Relaxed structures from a DFT study of Bi on Te's site in ZnTe (F-43m)

They can include metastable forms and reference structures, such as a clean host or a free molecule. Learned potentials proposed many of the starting structures, and made any amorphous part.

A periodic cell (BiTe26Zn27, charge -1), relaxed in r2SCAN+rVV10:
54
Lattice="9.1221 0 -9.1221 0 9.1221 -9.1221 9.1221 9.1221 0" pbc="T T T"
Zn 9.154 9.152 -18.216
Zn 12.145 12.153 -18.228
Zn 15.207 15.214 -18.226
Bi 10.643 10.659 -16.717
Te 13.691 13.688 -16.739
Te 16.722 16.721 -16.731
Zn 9.116 6.101 -15.196
Zn 6.096 9.12 -15.199
Zn 12.143 9.143 -15.228
Zn 9.127 12.147 -15.219
Zn 15.185 12.167 -15.201
Zn 12.165 15.191 -15.205
Te 10.65 7.598 -13.677
Te 7.587 10.644 -13.67
Te 13.684 10.625 -13.685
Te 10.628 13.684 -13.686
Te 16.724 13.671 -13.686
Te 13.679 16.715 -13.688
Zn 6.083 6.082 -12.164
Zn 12.149 6.092 -12.161
Zn 9.121 9.123 -12.174
Zn 15.209 9.155 -12.162
Zn 12.165 12.17 -12.184
Zn 9.147 15.209 -12.165
Zn 9.122 3.047 -12.144
Zn 3.049 9.121 -12.148
Te 4.572 10.649 -10.656
Te 10.653 4.568 -10.648
Te 7.604 7.596 -10.643
Te 13.692 7.6 -10.649
Te 10.642 10.639 -10.646
Te 16.729 10.628 -10.64
Te 7.601 13.691 -10.646
Te 13.682 13.673 -10.646
Te 10.635 16.718 -10.647
Zn 6.102 3.048 -9.127
Zn 3.049 6.101 -9.13
Zn 9.123 6.074 -9.124
Zn 6.071 9.124 -9.128
Zn 12.172 9.128 -9.126
Zn 9.121 12.176 -9.124
Te 7.597 4.568 -7.596
Te 4.57 7.594 -7.597
Te 10.644 7.598 -7.605
Te 7.599 10.64 -7.604
Te 13.69 10.643 -7.6
Te 10.644 13.69 -7.602
Zn 3.044 3.052 -6.077
Zn 6.086 6.091 -6.096
Zn 9.121 9.125 -6.077
Te 4.564 4.569 -4.559
Te 7.6 7.599 -4.556
Te 10.647 10.64 -4.557
Zn 6.082 3.042 -3.039

A periodic cell (BiTe26Zn27, charge +1, atomic moments summing to 1.4 μB), relaxed in r2SCAN+rVV10 with forces of up to 0.14 eV/Å left:
54
Lattice="9.1221 0 -9.1221 0 9.1221 -9.1221 9.1221 9.1221 0" pbc="T T T"
Bi 10.632 10.606 -16.734
Te 13.696 13.684 -16.705
Te 16.727 16.724 -16.731
Zn 12.233 9.154 -15.124
Te 10.641 7.602 -13.689
Te 7.59 10.618 -13.673
Te 10.665 13.683 -13.673
Te 16.73 13.694 -13.688
Te 13.687 16.724 -13.682
Te 13.724 10.654 -13.645
Zn 6.083 6.087 -12.164
Zn 9.133 9.124 -12.149
Zn 12.171 12.165 -12.141
Te 10.626 4.552 -10.65
Te 4.569 10.618 -10.654
Te 16.688 10.645 -10.681
Te 7.599 7.597 -10.643
Te 13.678 7.587 -10.638
Te 10.646 10.636 -10.64
Te 7.61 13.676 -10.638
Te 13.681 13.695 -10.636
Te 10.636 16.721 -10.643
Zn 18.187 9.148 -9.188
Zn 3.029 6.087 -9.117
Zn 9.126 6.1 -9.121
Zn 6.093 9.126 -9.111
Zn 12.163 9.126 -9.121
Zn 9.13 12.16 -9.116
Zn 15.187 12.158 -9.131
Te 7.598 4.55 -7.622
Te 4.552 7.606 -7.603
Te 10.644 7.598 -7.604
Te 7.605 10.636 -7.601
Te 13.68 10.637 -7.606
Te 10.643 13.676 -7.603
Zn 6.078 6.089 -6.073
Zn 12.166 6.104 -6.082
Zn 9.127 9.127 -6.086
Zn 15.196 9.123 -6.097
Zn 6.103 12.165 -6.077
Zn 12.157 12.158 -6.089
Zn 9.128 15.209 -6.095
Zn 9.071 3.108 -6.005
Te 4.553 4.553 -4.572
Te 7.61 7.585 -4.572
Te 10.64 10.636 -4.566
Zn 12.15 9.122 -3.051
Zn 9.116 12.16 -3.06
Zn 6.083 3.074 -3.039
Zn 3.053 6.09 -3.045
Zn 9.122 6.088 -3.036
Zn 6.086 9.093 -3.043
Zn 3.113 3.108 -0.054
Zn 6.092 6.089 -0.006

A periodic cell (BiTe26Zn27, charge +3), relaxed in r2SCAN+rVV10:
54
Lattice="9.1221 0 -9.1221 0 9.1221 -9.1221 9.1221 9.1221 0" pbc="T T T"
Bi 10.641 10.574 -16.745
Te 13.701 13.669 -16.698
Te 16.725 16.729 -16.722
Zn 12.27 9.164 -15.07
Te 10.63 7.607 -13.69
Te 7.579 10.594 -13.666
Te 10.68 13.667 -13.675
Te 16.735 13.701 -13.685
Te 13.683 16.703 -13.681
Te 13.745 10.672 -13.628
Zn 6.082 6.089 -12.162
Zn 9.129 9.124 -12.125
Zn 12.171 12.166 -12.115
Te 4.58 10.597 -10.666
Te 16.671 10.654 -10.696
Te 10.621 4.53 -10.649
Te 7.601 7.575 -10.638
Te 13.669 7.589 -10.631
Te 10.642 10.634 -10.636
Te 7.616 13.674 -10.636
Te 13.678 13.704 -10.63
Te 10.639 16.727 -10.639
Zn 18.147 9.158 -9.221
Zn 3.017 6.092 -9.11
Zn 9.139 6.097 -9.116
Zn 6.113 9.126 -9.112
Zn 12.153 9.136 -9.114
Zn 9.133 12.163 -9.113
Zn 15.159 12.156 -9.13
Te 7.603 4.527 -7.635
Te 4.541 7.618 -7.608
Te 10.645 7.591 -7.605
Te 7.611 10.633 -7.605
Te 13.669 10.633 -7.604
Te 10.639 13.675 -7.603
Zn 6.077 6.095 -6.061
Zn 12.163 6.105 -6.094
Zn 9.141 9.139 -6.099
Zn 15.168 9.124 -6.097
Zn 6.133 12.17 -6.082
Zn 12.149 12.162 -6.096
Zn 9.132 15.213 -6.102
Zn 9.022 3.134 -5.946
Te 4.546 4.55 -4.579
Te 7.619 7.588 -4.585
Te 10.643 10.632 -4.572
Zn 12.15 9.122 -3.072
Zn 9.12 12.159 -3.084
Zn 6.084 3.103 -3.039
Zn 3.066 6.097 -3.046
Zn 9.11 6.097 -3.039
Zn 6.088 9.072 -3.046
Zn 3.162 3.126 -0.09
Zn 6.098 6.101 -0.022

A periodic cell (BiTe26Zn27, charge +2, atomic moments summing to 0.7 μB), relaxed in r2SCAN+rVV10:
54
Lattice="9.1221 0 -9.1221 0 9.1221 -9.1221 9.1221 9.1221 0" pbc="T T T"
Bi 10.638 10.583 -16.733
Te 13.7 13.678 -16.699
Te 16.723 16.718 -16.732
Zn 12.24 9.16 -15.117
Te 10.645 7.596 -13.685
Te 7.602 10.603 -13.685
Te 10.67 13.679 -13.667
Te 16.732 13.696 -13.687
Te 13.689 16.719 -13.681
Te 13.728 10.656 -13.641
Zn 6.084 6.092 -12.162
Zn 9.139 9.125 -12.141
Zn 12.174 12.167 -12.132
Te 10.621 4.546 -10.654
Te 16.684 10.645 -10.684
Te 7.601 7.595 -10.643
Te 13.676 7.583 -10.638
Te 4.559 10.602 -10.645
Te 10.646 10.634 -10.638
Te 7.608 13.662 -10.639
Te 13.682 13.696 -10.634
Te 10.633 16.716 -10.646
Zn 18.18 9.155 -9.196
Zn 3.027 6.096 -9.115
Zn 9.127 6.101 -9.12
Zn 6.102 9.127 -9.106
Zn 12.159 9.128 -9.12
Zn 9.133 12.163 -9.114
Zn 15.179 12.158 -9.132
Te 7.594 4.544 -7.626
Te 4.557 7.599 -7.601
Te 10.643 7.59 -7.604
Te 7.609 10.633 -7.6
Te 13.675 10.632 -7.608
Te 10.642 13.678 -7.603
Zn 0.008 6.095 -6.096
Zn 6.075 6.093 -6.064
Zn 12.165 6.108 -6.083
Zn 9.127 9.128 -6.088
Zn 15.186 9.125 -6.102
Zn 6.114 12.166 -6.074
Zn 12.153 12.161 -6.093
Zn 9.064 3.144 -5.996
Te 4.554 4.539 -4.571
Te 7.608 7.583 -4.571
Te 10.638 10.632 -4.571
Zn 12.144 9.122 -3.061
Zn 9.114 12.16 -3.068
Zn 6.083 3.079 -3.04
Zn 3.06 6.093 -3.047
Zn 9.109 6.094 -3.035
Zn 6.083 9.097 -3.042
Zn 3.122 3.144 -0.065
Zn 6.093 6.096 -0.016

A periodic cell (BiTe63Zn64, charge -1), relaxed in r2SCAN+rVV10:
128
Lattice="-12.1628 0 12.1628 0 12.1628 12.1628 -12.1628 12.1628 0" pbc="T T T"
Zn -6.073 3.045 3.043
Zn -9.12 6.091 3.043
Zn -12.167 9.14 3.042
Zn -15.186 12.162 3.044
Te -4.556 4.566 4.568
Te -7.597 7.608 4.566
Te -10.635 10.625 4.572
Te -13.704 13.694 4.581
Zn -9.121 3.044 6.091
Zn -12.166 6.086 6.088
Zn -6.083 6.086 6.081
Zn -15.203 9.123 6.082
Zn -9.133 9.123 6.082
Zn -18.242 12.161 6.086
Zn -12.164 12.163 6.06
Zn -15.209 15.2 6.089
Te -7.595 4.565 7.608
Te -10.641 7.601 7.603
Te -4.56 7.601 7.603
Te -13.681 10.642 7.603
Te -7.596 10.636 7.596
Te -16.725 13.681 7.604
Te -10.645 13.681 7.602
Te -13.687 16.728 7.598
Zn -12.164 3.04 9.143
Zn -15.202 6.081 9.124
Zn -9.131 6.086 9.12
Zn -18.244 9.123 9.123
Zn -12.167 9.119 9.12
Zn -6.081 9.128 9.124
Zn -21.282 12.163 9.142
Zn -15.207 12.16 9.12
Zn -9.121 12.165 9.114
Zn -18.243 15.198 9.122
Zn -12.162 15.207 9.116
Zn -15.201 18.247 9.125
Te -10.631 4.572 10.627
Te -13.68 7.598 10.646
Te -7.596 7.595 10.638
Te -16.724 10.642 10.645
Te -10.641 10.639 10.641
Te -4.555 10.638 10.64
Te -19.752 13.693 10.63
Te -13.686 13.682 10.641
Te -7.599 13.68 10.642
Te -16.728 16.728 10.638
Te -10.644 16.726 10.642
Te -13.686 19.769 10.639
Zn -15.184 3.04 12.162
Zn -18.239 6.086 12.16
Zn -12.163 6.059 12.164
Zn -21.284 9.141 12.161
Zn -15.207 9.12 12.159
Zn -9.121 9.116 12.163
Zn -24.303 12.182 12.185
Zn -18.266 12.164 12.161
Zn -12.165 12.163 12.161
Zn -6.07 12.168 12.165
Zn -21.305 15.19 12.184
Zn -15.211 15.207 12.164
Zn -9.119 15.208 12.159
Zn -18.238 18.253 12.172
Zn -12.161 18.258 12.165
Zn -15.205 21.285 12.172
Te -13.699 4.571 13.697
Te -16.724 7.602 13.684
Te -10.643 7.599 13.683
Te -19.753 10.627 13.691
Te -13.685 10.639 13.685
Te -7.598 10.64 13.682
Bi -22.804 13.687 13.687
Te -16.726 13.681 13.682
Te -10.642 13.682 13.685
Te -4.559 13.683 13.688
Te -19.746 16.739 13.672
Te -13.684 16.725 13.683
Te -7.599 16.724 13.684
Te -16.722 19.765 13.685
Te -10.64 19.763 13.686
Te -13.699 22.788 13.676
Zn -15.207 6.087 15.195
Zn -18.244 9.124 15.194
Zn -12.162 9.116 15.205
Zn -21.303 12.183 15.185
Zn -15.212 12.165 15.205
Zn -9.12 12.16 15.207
Zn -24.311 15.186 15.191
Zn -18.264 15.205 15.206
Zn -12.167 15.208 15.207
Zn -21.285 18.225 15.204
Zn -15.208 18.247 15.207
Zn -18.244 21.281 15.207
Te -13.689 7.596 16.73
Te -16.73 10.636 16.729
Te -10.644 10.64 16.728
Te -19.749 13.67 16.74
Te -13.684 13.68 16.727
Te -7.6 13.682 16.727
Te -22.817 16.74 16.744
Te -16.723 16.72 16.724
Te -10.642 16.724 16.727
Te -19.767 19.761 16.723
Te -13.681 19.76 16.723
Te -16.726 22.803 16.723
Zn -15.202 9.128 18.245
Zn -18.24 12.177 18.249
Zn -21.285 15.206 18.225
Zn -15.207 15.207 18.248
Zn -18.246 18.244 18.243
Zn -24.317 18.253 18.25
Zn -21.282 21.282 18.246
Zn -12.161 12.167 18.256
Te -13.686 10.637 19.772
Te -16.722 13.682 19.766
Te -10.639 13.683 19.768
Te -19.766 16.719 19.764
Te -13.681 16.718 19.765
Te -22.803 19.765 19.767
Te -16.724 19.761 19.765
Te -19.766 22.803 19.764
Zn -15.205 12.175 21.283
Zn -18.242 15.207 21.281
Zn -21.281 18.247 21.28
Zn -24.316 21.286 21.284
Te -13.696 13.668 22.792
Te -16.724 16.718 22.807
Te -19.766 19.761 22.807
Te -22.811 22.789 22.791

A periodic cell (BiTe63Zn64, charge +1, atomic moments summing to 1.4 μB), relaxed in r2SCAN+rVV10:
128
Lattice="-12.1628 0 12.1628 0 12.1628 12.1628 -12.1628 12.1628 0" pbc="T T T"
Zn -9.127 9.127 0.009
Zn -9.121 6.08 3.041
Zn -3.051 6.087 3.047
Zn -12.154 9.127 3.035
Zn -6.077 9.118 3.05
Zn -0.072 3.097 3.113
Te -4.561 4.557 4.559
Te -7.6 7.598 4.562
Te -10.634 10.641 4.566
Te -13.692 13.654 4.573
Zn -3.051 3.058 6.089
Zn -12.16 6.084 6.074
Zn -6.082 6.086 6.08
Zn -0.012 6.092 6.09
Zn -15.203 9.124 6.081
Zn -9.113 9.117 6.088
Zn -3.042 9.116 6.08
Zn -6.051 12.141 6.112
Zn -12.149 12.153 6.1
Zn -9.111 15.197 6.105
Te -7.603 4.557 7.601
Te -10.644 7.599 7.602
Te -4.562 7.597 7.6
Te -13.683 10.639 7.606
Te -7.601 10.635 7.607
Te -16.725 13.673 7.601
Te -10.641 13.681 7.609
Te -13.682 16.72 7.602
Zn -6.075 3.057 9.112
Zn -15.204 6.082 9.122
Zn -9.116 6.088 9.111
Zn -3.045 6.087 9.118
Zn -18.244 9.124 9.123
Zn -12.161 9.123 9.125
Zn -6.082 9.116 9.121
Zn -0.013 9.12 9.114
Zn -3.073 12.142 9.089
Zn -15.198 12.163 9.128
Zn -9.12 12.161 9.127
Zn -12.162 15.203 9.129
Zn -6.084 15.202 9.125
Zn -9.124 18.245 9.129
Te -10.659 4.557 10.635
Te -13.683 7.601 10.643
Te -7.606 7.595 10.644
Te -16.721 10.639 10.644
Te -10.643 10.64 10.644
Te -4.568 10.637 10.642
Te -19.754 13.654 10.634
Te -13.681 13.68 10.644
Te -7.604 13.683 10.642
Te -16.723 16.72 10.643
Te -10.641 16.722 10.643
Te -13.684 19.761 10.641
Zn -9.058 3.096 12.087
Zn -6.074 6.091 12.15
Zn -3.047 9.121 12.149
Zn -12.162 6.098 12.163
Zn -15.2 9.123 12.165
Zn -9.123 9.129 12.162
Zn -18.228 12.155 12.178
Zn -12.16 12.164 12.165
Zn -6.091 12.163 12.158
Zn -15.197 15.203 12.164
Zn -9.124 15.203 12.163
Zn -3.064 15.199 12.153
Zn -12.164 18.241 12.162
Zn -6.089 18.247 12.165
Te -13.688 4.554 13.667
Te -16.723 7.599 13.682
Te -10.643 7.605 13.683
Te -19.763 10.644 13.693
Te -13.682 10.64 13.682
Te -7.604 10.641 13.683
Bi -22.795 13.637 13.695
Te -16.716 13.681 13.685
Te -10.642 13.682 13.683
Te -4.568 13.681 13.682
Te -19.761 16.714 13.699
Te -13.682 16.722 13.684
Te -7.602 16.723 13.683
Te -16.724 19.763 13.685
Te -10.642 19.76 13.683
Te -13.679 22.811 13.676
Zn -9.125 6.099 15.201
Zn -12.163 9.129 15.203
Zn -6.088 9.127 15.199
Zn -15.198 12.161 15.205
Zn -9.125 12.164 15.2
Zn -3.057 12.156 15.19
Zn -18.223 15.197 15.213
Zn -12.163 15.203 15.202
Zn -6.088 15.203 15.201
Zn -15.197 18.244 15.202
Zn -21.216 12.191 15.281
Te -13.681 7.595 16.719
Te -16.718 10.635 16.724
Te -10.642 10.641 16.722
Te -13.683 13.683 16.722
Te -7.604 13.682 16.721
Te -22.788 16.717 16.732
Te -16.718 16.728 16.726
Te -10.643 16.723 16.723
Te -19.764 19.764 16.724
Te -13.679 19.771 16.72
Te -16.726 22.802 16.724
Te -19.709 13.69 16.78
Zn -9.126 9.126 18.238
Zn -12.167 12.163 18.234
Zn -6.09 12.166 18.235
Zn -15.201 15.202 18.241
Zn -9.125 15.204 18.238
Zn -18.242 18.248 18.246
Te -13.684 10.637 19.757
Te -16.724 13.687 19.764
Te -10.644 13.68 19.758
Te -19.761 16.729 19.772
Te -13.685 16.73 19.757
Te -22.804 19.763 19.765
Te -16.723 19.766 19.766
Te -19.764 22.802 19.761
Zn -9.134 12.156 21.267
Zn -12.172 15.2 21.26
Te -13.741 13.695 22.746
Te -16.73 16.73 22.804
Te -19.768 19.771 22.81
Te -22.81 22.809 22.806
Zn -12.235 12.203 24.245

A periodic cell (BiTe63Zn64, atomic moments summing to 0.7 μB), relaxed in r2SCAN+rVV10:
128
Lattice="-12.1628 0 12.1628 0 12.1628 12.1628 -12.1628 12.1628 0" pbc="T T T"
Zn -9.123 6.086 3.04
Zn -12.164 9.127 3.039
Zn -6.075 9.114 3.043
Zn -9.112 12.152 3.06
Te -13.654 13.679 4.529
Te -4.56 4.556 4.557
Te -7.599 7.597 4.564
Te -10.633 10.61 4.578
Zn -3.03 3.039 6.068
Zn -6.081 6.081 6.081
Zn -0.004 6.097 6.091
Zn -9.119 9.112 6.091
Zn -12.149 12.156 6.072
Zn -6.067 12.161 6.096
Te -7.605 4.556 7.603
Te -10.648 7.598 7.601
Te -4.562 7.6 7.601
Te -13.684 10.643 7.597
Te -7.599 10.636 7.6
Te -16.724 13.674 7.601
Te -10.643 13.68 7.601
Te -13.682 16.719 7.6
Zn -6.096 3.039 9.133
Zn -9.121 6.097 9.11
Zn -3.043 6.084 9.12
Zn -12.164 9.126 9.119
Zn -6.081 9.126 9.121
Zn -0.007 9.111 9.11
Zn -15.2 12.159 9.126
Zn -9.12 12.163 9.118
Zn -3.054 12.162 9.109
Zn -12.157 15.205 9.123
Zn -9.121 18.243 9.12
Te -10.66 4.584 10.612
Te -13.69 7.608 10.636
Te -7.602 7.599 10.641
Te -16.73 10.643 10.642
Te -10.642 10.641 10.64
Te -4.56 10.637 10.639
Te -13.681 13.682 10.644
Te -7.601 13.68 10.64
Te -16.726 16.719 10.644
Te -10.642 16.724 10.645
Te -13.687 19.758 10.639
Te -19.799 13.681 10.673
Zn -0.012 12.153 12.142
Zn -9.144 3.132 12.172
Zn -12.171 6.097 12.154
Zn -6.073 6.096 12.159
Zn -21.287 9.128 12.162
Zn -15.207 9.126 12.162
Zn -9.123 9.124 12.163
Zn -3.05 9.113 12.157
Zn -18.255 12.157 12.177
Zn -12.162 12.163 12.164
Zn -6.079 12.164 12.157
Zn -15.202 15.205 12.168
Zn -9.121 15.204 12.159
Zn -12.162 18.25 12.164
Te -13.709 4.58 13.667
Te -16.725 7.598 13.678
Te -10.643 7.599 13.682
Te -19.752 10.616 13.694
Te -13.685 10.641 13.684
Te -7.6 10.642 13.68
Bi -22.806 13.625 13.682
Te -16.724 13.68 13.682
Te -10.643 13.682 13.683
Te -4.562 13.681 13.682
Te -19.743 16.741 13.694
Te -13.681 16.725 13.684
Te -7.605 16.724 13.68
Te -16.724 19.761 13.688
Te -10.642 19.76 13.684
Te -13.7 22.779 13.671
Zn -12.15 3.13 15.19
Zn -15.214 6.095 15.204
Zn -9.118 6.094 15.207
Zn -12.163 9.124 15.203
Zn -6.082 9.126 15.202
Zn -15.208 12.163 15.206
Zn -9.125 12.161 15.201
Zn -3.036 12.157 15.188
Zn -18.247 15.194 15.217
Zn -12.166 15.204 15.204
Zn -6.084 15.205 15.197
Zn -15.205 18.242 15.205
Te -13.685 7.599 16.723
Te -16.726 10.636 16.726
Te -10.646 10.642 16.725
Te -19.739 13.664 16.75
Te -13.686 13.68 16.725
Te -7.606 13.682 16.72
Te -22.794 16.744 16.748
Te -16.723 16.723 16.726
Te -10.645 16.724 16.721
Te -19.761 19.77 16.728
Te -13.683 19.759 16.721
Te -16.721 22.805 16.724
Zn -15.204 9.126 18.245
Zn -9.124 9.126 18.244
Zn -12.168 12.164 18.246
Zn -6.088 12.162 18.238
Zn -21.271 15.194 18.242
Zn -15.207 15.203 18.244
Zn -9.129 15.205 18.242
Zn -18.245 18.245 18.244
Zn -12.167 18.245 18.244
Zn -15.203 21.282 18.242
Te -13.686 10.637 19.766
Te -16.724 13.684 19.765
Te -10.643 13.681 19.763
Te -19.762 16.723 19.766
Te -13.687 16.722 19.761
Te -22.8 19.761 19.764
Te -16.724 19.762 19.764
Te -19.764 22.805 19.767
Zn -9.136 12.157 21.289
Zn -18.244 15.203 21.281
Zn -12.178 15.194 21.283
Zn -15.206 18.244 21.282
Zn -18.246 21.282 21.285
Te -13.708 13.666 22.779
Te -16.727 16.722 22.802
Te -19.767 19.76 22.805
Te -22.816 22.774 22.783
Zn -15.204 15.194 24.31
Zn -18.245 18.245 24.321

A periodic cell (BiTe63Zn64, charge +2, atomic moments summing to 0.7 μB), relaxed in r2SCAN+rVV10:
128
Lattice="-12.1628 0 12.1628 0 12.1628 12.1628 -12.1628 12.1628 0" pbc="T T T"
Zn -6.09 6.087 0.004
Zn -9.127 9.131 0.011
Zn -9.122 6.082 3.042
Zn -3.053 6.09 3.049
Zn -12.153 9.13 3.035
Zn -0.071 3.117 3.111
Zn -6.078 9.121 3.053
Te -4.561 4.549 4.558
Te -7.6 7.595 4.563
Te -10.634 10.64 4.566
Te -13.682 13.654 4.563
Zn -3.048 3.057 6.087
Zn -12.159 6.088 6.073
Zn -6.081 6.083 6.081
Zn -0.014 6.094 6.095
Zn -15.202 9.127 6.081
Zn -9.111 9.119 6.088
Zn -3.042 9.116 6.081
Zn -6.049 12.142 6.114
Zn -12.146 12.158 6.1
Zn -9.108 15.197 6.11
Te -7.604 4.55 7.601
Te -10.643 7.598 7.601
Te -4.562 7.591 7.601
Te -13.682 10.639 7.604
Te -7.599 10.632 7.609
Te -16.724 13.666 7.601
Te -10.64 13.68 7.61
Te -13.682 16.713 7.603
Zn -6.077 3.057 9.114
Zn -15.204 6.085 9.122
Zn -9.114 6.092 9.108
Zn -3.044 6.087 9.12
Zn -18.244 9.127 9.124
Zn -12.16 9.126 9.125
Zn -6.081 9.116 9.121
Zn -0.014 9.122 9.116
Zn -3.074 12.143 9.088
Zn -15.196 12.164 9.13
Zn -9.12 12.162 9.129
Zn -12.16 15.204 9.132
Zn -6.085 15.204 9.126
Zn -9.124 18.248 9.132
Te -10.664 4.556 10.63
Te -13.684 7.603 10.642
Te -7.606 7.591 10.646
Te -16.723 10.64 10.645
Te -10.643 10.638 10.644
Te -4.568 10.634 10.642
Te -19.763 13.653 10.643
Te -13.681 13.677 10.645
Te -7.604 13.681 10.642
Te -16.723 16.713 10.645
Te -10.64 16.721 10.644
Te -13.684 19.759 10.642
Zn -9.059 3.116 12.086
Zn -6.07 6.093 12.149
Zn -3.046 9.123 12.148
Zn -3.07 15.198 12.149
Zn -12.164 6.103 12.162
Zn -15.201 9.127 12.166
Zn -9.123 9.131 12.163
Zn -18.229 12.158 12.182
Zn -12.159 12.167 12.167
Zn -6.093 12.164 12.157
Zn -15.194 15.204 12.166
Zn -9.123 15.205 12.163
Zn -12.162 18.244 12.164
Te -13.692 4.553 13.662
Te -16.724 7.598 13.682
Te -10.642 7.601 13.683
Te -19.764 10.644 13.696
Te -13.681 10.638 13.682
Te -7.604 10.639 13.684
Bi -22.795 13.639 13.694
Te -16.716 13.68 13.686
Te -10.642 13.681 13.684
Te -4.568 13.678 13.681
Te -19.758 16.712 13.704
Te -13.682 16.721 13.685
Te -7.603 16.722 13.682
Te -16.722 19.761 13.686
Te -10.641 19.759 13.684
Te -13.678 22.81 13.676
Zn -9.122 6.103 15.203
Zn -12.163 9.131 15.203
Zn -6.086 9.129 15.199
Zn -15.197 12.162 15.206
Zn -9.126 12.165 15.2
Zn -3.057 12.159 15.188
Zn -18.218 15.196 15.218
Zn -12.163 15.205 15.202
Zn -6.091 15.204 15.199
Zn -15.195 18.247 15.202
Zn -21.216 12.198 15.285
Te -13.681 7.591 16.719
Te -16.717 10.633 16.726
Te -10.642 10.638 16.722
Te -13.684 13.681 16.722
Te -7.605 13.679 16.721
Te -22.783 16.716 16.735
Te -16.716 16.728 16.727
Te -10.644 16.721 16.723
Te -19.762 19.765 16.726
Te -13.678 19.771 16.72
Te -16.724 22.802 16.724
Te -19.707 13.689 16.783
Zn -9.127 9.128 18.239
Zn -12.169 12.163 18.233
Zn -6.091 12.166 18.233
Zn -15.2 15.204 18.241
Zn -9.127 15.204 18.235
Zn -18.241 18.251 18.248
Te -13.684 10.634 19.758
Te -16.724 13.686 19.765
Te -10.645 13.678 19.758
Te -19.76 16.729 19.773
Te -13.686 16.73 19.756
Te -22.803 19.761 19.766
Te -16.722 19.766 19.767
Te -19.764 22.801 19.763
Zn -9.137 12.158 21.267
Zn -12.177 15.199 21.255
Te -13.741 13.691 22.747
Te -16.732 16.73 22.803
Te -19.768 19.771 22.811
Te -22.811 22.808 22.808
Zn -12.234 12.208 24.247

A periodic cell (BiTe26Zn27, charge +2, net moment 1 μB), relaxed in HSE06:
54
Lattice="9.1221 0 -9.1221 0 9.1221 -9.1221 9.1221 9.1221 0" pbc="T T T"
Bi 10.629 10.522 -16.738
Te 13.707 13.681 -16.678
Te 16.725 16.721 -16.74
Zn 12.291 9.139 -15.066
Te 10.649 7.6 -13.689
Te 7.612 10.587 -13.695
Te 10.69 13.682 -13.658
Te 16.739 13.712 -13.693
Te 13.69 16.726 -13.682
Te 13.741 10.673 -13.626
Zn 6.084 6.09 -12.162
Zn 9.152 9.118 -12.13
Zn 12.179 12.162 -12.113
Te 10.605 4.547 -10.659
Te 16.67 10.658 -10.7
Te 7.601 7.598 -10.642
Te 13.675 7.578 -10.637
Te 4.549 10.586 -10.635
Te 10.649 10.635 -10.633
Te 7.606 13.654 -10.64
Te 13.678 13.711 -10.626
Te 10.628 16.715 -10.649
Zn 3.02 6.095 -9.11
Zn 9.129 6.113 -9.118
Zn 6.113 9.12 -9.093
Zn 12.162 9.122 -9.121
Zn 9.135 12.16 -9.112
Zn 15.166 12.153 -9.137
Te 7.591 4.545 -7.64
Te 4.552 7.605 -7.596
Te 10.643 7.595 -7.603
Te 7.613 10.635 -7.597
Te 13.673 10.634 -7.61
Te 10.642 13.679 -7.604
Zn 0.015 6.095 -6.104
Zn 6.071 6.088 -6.06
Zn 12.163 6.12 -6.083
Zn 9.126 9.122 -6.085
Zn 15.178 9.118 -6.117
Zn 6.131 12.161 -6.068
Zn 12.15 12.158 -6.096
Zn 9 3.222 -5.927
Te 4.553 4.531 -4.571
Te 7.607 7.579 -4.573
Te 10.636 10.634 -4.573
Zn 3.064 6.087 -3.05
Zn 12.13 9.115 -3.071
Zn 9.108 12.154 -3.083
Zn 6.082 3.073 -3.042
Zn 9.102 6.085 -3.035
Zn 6.082 9.078 -3.043
Zn 3.193 3.224 -0.131
Zn 9.012 9.131 -0.124
Zn 6.092 6.087 -0.022

A periodic cell (BiTe26Zn27, charge +1, net moment 2 μB), relaxed in HSE06:
54
Lattice="9.1221 0 -9.1221 0 9.1221 -9.1221 9.1221 9.1221 0" pbc="T T T"
Bi 10.626 10.558 -16.741
Te 13.7 13.682 -16.69
Te 16.723 16.725 -16.742
Zn 12.278 9.14 -15.081
Te 10.648 7.607 -13.688
Te 7.595 10.602 -13.677
Te 10.679 13.683 -13.665
Te 16.739 13.708 -13.693
Te 13.687 16.723 -13.684
Te 13.736 10.672 -13.631
Zn 6.083 6.086 -12.163
Zn 9.141 9.117 -12.138
Zn 12.175 12.164 -12.124
Te 10.617 4.548 -10.652
Te 4.566 10.601 -10.652
Te 16.674 10.657 -10.695
Te 10.627 16.721 -10.65
Te 7.603 7.595 -10.639
Te 13.675 7.584 -10.638
Te 10.645 10.638 -10.636
Te 7.605 13.67 -10.642
Te 13.677 13.708 -10.627
Zn 3.022 6.097 -9.113
Zn 9.13 6.101 -9.117
Zn 6.105 9.118 -9.104
Zn 12.163 9.124 -9.121
Zn 9.129 12.163 -9.117
Zn 15.176 12.155 -9.133
Te 7.598 4.546 -7.629
Te 4.553 7.611 -7.596
Te 10.644 7.598 -7.603
Te 7.609 10.638 -7.601
Te 13.677 10.637 -7.606
Te 10.642 13.682 -7.604
Zn 0.011 6.097 -6.102
Zn 6.077 6.084 -6.071
Zn 12.163 6.107 -6.083
Zn 9.126 9.124 -6.084
Zn 15.187 9.115 -6.107
Zn 6.121 12.164 -6.072
Zn 12.156 12.161 -6.09
Zn 9.023 3.165 -5.947
Te 4.555 4.548 -4.569
Te 7.608 7.583 -4.573
Te 10.641 10.637 -4.57
Zn 12.14 9.113 -3.062
Zn 9.112 12.157 -3.072
Zn 6.082 3.072 -3.041
Zn 3.054 6.084 -3.045
Zn 9.113 6.082 -3.039
Zn 6.082 9.08 -3.043
Zn 3.173 3.167 -0.108
Zn 9.026 9.131 -0.109
Zn 6.088 6.083 -0.012
